Simulation summary

- monoclinic La₃AsS₃ (P2₁/m, No. 11), -1.6% uniaxial deformation along [001]: DFT (r2SCAN) average volume per atom 29.0 Å³ per atom
- SrLu2HfO6 (R-3), -2% biaxial strain in the (0001) plane: hybrid DFT (HSE06) average volume per atom 14.5 Å³ per atom
- β-O (R-3m), at 0.5 GPa: rev-vdW-DF2 (remark: doubtful: the pseudopotential, basis or grid may have caused an error) average volume per atom 16.6 Å³ per atom
- hexagonal Pd2Ge (P-62m): r2SCAN+rVV10 average volume per atom 14.9 Å³ per atom
- NaLiSn4Cl10 (I422): PET-MAD-S 1.6 (machine-learned potential) average volume per atom 26.3 Å³ per atom
- monoclinic C₄H₂N₁₀O₇ (Pc, No. 7), under 1.5 GPa pressure: HSE06+D3(BJ) (remark: doubtful: the cell isn't fully relaxed) average volume per atom 10.2 Å³ per atom [lab value: C4H2N10O7 (Pc) at ambient pressure: volume = 10.80 Å³/atom (173 K, diffraction)]
- tetragonal Rb₂GeBr₂I₂ (I4/mmm, No. 139): hybrid DFT (HSE06) average volume per atom 40.5 Å³ per atom
- rhombohedral NaIn₂TiCl₆ (R-3, No. 148): PET-OMat-S (machine-learned potential) average volume per atom 27.7 Å³ per atom
- hexagonal YAuSi (P6₃/mmc, No. 194): DFT (PBEsol) average volume per atom 20.1 Å³ per atom [lab value: YAuSi (P63mc): volume = 20.03 Å³/atom (diffraction)]
- cubic Os₃Si (Fm-3m, No. 225): DFT (r2SCAN) average volume per atom 13.8 Å³ per atom
- hexagonal lithium disulfide (P6₃/mmc, No. 194): BEEF-vdW average volume per atom 16.5 Å³ per atom
- monoclinic Mg₆SiGe₃ (Cm, No. 8): DFT (r2SCAN) average volume per atom 19.5 Å³ per atom
- tetragonal Sr₂TeSe₂ (I4/mmm, No. 139), under 1 GPa pressure: DFT (PBEsol) average volume per atom 28.9 Å³ per atom
- monoclinic C₆H₈As₂ (P2₁/c, No. 14), under 8 GPa pressure: r2SCAN+D3(BJ) average volume per atom 8.1 Å³ per atom
- PtIn2GeO6 (R3): hybrid DFT (HSE06) average volume per atom 11.8 Å³ per atom
- hexagonal Ag₄SrCS (P-6m2, No. 187): MACE-MPA-0 (machine-learned potential) average volume per atom 21.6 Å³ per atom